Within PBE, CsCuSnN2 (P-4m2) is found to have a theoretical band gap of 0.00 eV. Within HSE06@PBE, GaS (R-3m) is found to have a theoretical band gap of 2.33 eV. In the lab, GaS (3-layer polytype, R-3m) shows a band gap of 2.55 eV (film, room-temperature photoluminescence).